When MgZr2Rh(110) in P4mm, No. 99 (film thickness 4.6 Å) is calculated with DFT-HSE06, the work function φ is 3.56 eV.

We ran LAK on the (100) surface of NaBGeO4 in I-4 (4.8 Å film) and found that its electron affinity χ is 1.08 eV.

We ran DFT-PBEsol on BaCa2Mg(110) in P4mm, No. 99 (film thickness 5.8 Å) and found that its E_surf is 0.46 J m⁻².

We ran DFT-r2SCAN on a neutral Ba vacancy in BaNbNiAs2 in I-4m2 (25-atom cell, from the pure elements) and found that its formation enthalpy is 2.20 eV.

We ran DFT-r2SCAN on the neutral point defect V(Pd) (11-fold site) in Pd5AuAs in P4/mmm, No. 123 (28-atom simulation cell) and found that its max. displacement of host atoms is 0.055 Å.

We ran DFT-PBEsol on the point defect Nb(V) (site 1 of 4) in V2O3F3 in P1, No. 1 (1 of 12 replaced) and found that its net μ_spin per cell is 6 μB and its highest spin magnetic moment among all atomic sites is 0.665 μB.

When Mg2Cd4SSe5 in Pm, No. 6 is calculated with GW (G₀W₀@r²SCAN), the calculated widest band gap in the vicinity of the Fermi level is 2.118 eV and the calculated occupied-unoccupied gap is 2.118 eV.

When a nanosheet of Bi3Te4 in R-3m, No. 166 (1-layer-thick film) is calculated with rev-vdW-DF2, the cleavage energy is 0.38 J m⁻².

We ran DFT-r2SCAN on the neutral point defect Se(As) in a sheet of MnAsSe4 (36-atom simulation cell) and found that its near-Fermi-level density of states (DOS, window half-width ≈ 0.4 eV) is 0.260 states/eV per atom, its spin polarization around the Fermi energy is 12.96 %, its net μ_spin per cell is 15.02 μB and its highest spin magnetic moment among all atomic sites is 3.144 μB.

When the (11-20) surface of LiSnBr3 in R3c (10.8 Å film) is calculated with DFT-r2SCAN (remark: doubtful: it includes the strain energy of another functional's geometry), the E_surf is 0.16 J m⁻².

We ran HISS on a nanosheet of Hf4ZrS4Se6 and found that its ionization potential is 6.75 eV.

When the point defect In(Zn) (site 2 of 3) in HgZn3Se2Te2 in R3m, No. 160 (1 of 12 replaced) is calculated with TM, the calculated occupied-unoccupied gap is 0.000 eV.

We ran BEEF-vdW on CaRh6Ge3Sb in P-6m2, No. 187 and found that its near-Fermi-level density of states (DOS, window half-width ≈ 0.4 eV) is 0.404 states/eV per atom.

When the point defect Ti(Hf) (site 2 of 2) in BaHf3N4 in P63/mmc, No. 194 (1 of 18 replaced) is calculated with PET-MAD-S 1.6 (machine-learned potential), the substitution energy E_sub is 0.48 eV.

We ran r²SCAN-L on N substituting for S (3-fold site) in Hf5S8 in R-3m (1 in 16) and found that its near-Fermi-level density of states (DOS, window half-width ≈ 0.4 eV) is 0.292 states/eV per atom.

When LaPdP in P63/mmc is calculated with OFR2 (remark: doubtful), the near-Fermi-level density of states (DOS, window half-width ≈ 0.4 eV) is 0.338 states/eV per atom.

We ran PET-OMat-S (machine-learned potential) on the point defect As(Ni) in L12 MnNi3 (1 of 24 replaced) and found that its substitution energy E_sub is -0.41 eV.

We ran DFT-r2SCAN on the (11-20) surface of TaMoSi2C4 in P3m1 (4.7 Å film) and found that its average nearest-neighbor distance is 1.872 Å, its height difference between the highest and lowest nuclei in the film is 3.405 Å and its minimum distance between any two atoms is 1.768 Å.

We ran DFT-HSE06 on the neutral point defect V(Ir) in Nb3Ru7Ir2 in P-4m2, No. 115 (48-atom simulation cell) (remark: doubtful: the average over energy may be far from the value at the Fermi level itself, and can even change the other way) and found that its near-Fermi-level density of states (DOS, window half-width ≈ 0.4 eV) is 0.785 states/eV per atom.

We ran mBEEF on the point defect S(Se) (3-fold site) in Sb2SeTe2 in P-1, No. 2 (1 of 6 replaced) and found that its calculated widest band gap in the vicinity of the Fermi level is 0.256 eV and its calculated occupied-unoccupied gap is 0.256 eV. Experiment gives undoped Sb2SeTe2 (alloy, R-3m) a band gap of 0.24 eV (300 K, infrared transmission).

When Pd8GaGe2(001) in Immm, No. 71 (film thickness 11.6 Å) is calculated with r²SCAN+SOC, the near-Fermi-level density of states (DOS, window half-width ≈ 0.2 eV) is 0.411 states/eV per atom.

We ran DFT-HSE06 on a nanosheet of Bi2O2BrI (remark: doubtful) and found that its electron affinity χ is 4.78 eV.

We ran DFT-HSE06 on a (001) thin film of Sc2TaNbGe2 (t ≈ 15 Å, outermost Sc atoms replaced with Ti) and found that its near-Fermi-level density of states (DOS, window half-width ≈ 0.2 eV) is 0.372 states/eV per atom, its spin polarization around the Fermi energy is 45.27 % and its highest spin magnetic moment among all atomic sites is 1.302 μB.

When CaPS3 in R-3 is calculated with SCAN+rVV10 (remark: doubtful: it includes the strain energy of another functional's geometry), the ΔEf is -1.25 eV/atom.